Computed values

CdZn2Te3 (cadmium zinc telluride) (C222_1, orthorhombic) | PET-OMAD-S+D3(BJ) (machine-learned potential) (remark: without LO-TO splitting) | highest-frequency Γ mode without LO–TO splitting 202 1/cm
SnSi2Ge3 (I-4m2, tetragonal) | MACE-MPA-0 (machine-learned potential) (remark: without LO-TO splitting) | highest-frequency Γ mode without LO–TO splitting 304 1/cm
MgSiO3 (R3c), +2.4% biaxial strain in the (0001) plane | PBE (remark: without LO-TO splitting) | highest-frequency Γ mode without LO–TO splitting 773 1/cm [measured: unstrained MgSiO3 (R-3): highest zone-centre phonon 802 cm⁻¹ (powder, 293 K, Raman spectroscopy)]
Si-II, +2.4% uniaxial strain along [110] | GFN1-xTB (tight binding) (remark: without LO-TO splitting) | highest-frequency Γ mode without LO–TO splitting 278 1/cm [measured: unstrained Si (Fd-3m): highest zone-centre phonon 520 cm⁻¹ (Raman scattering)]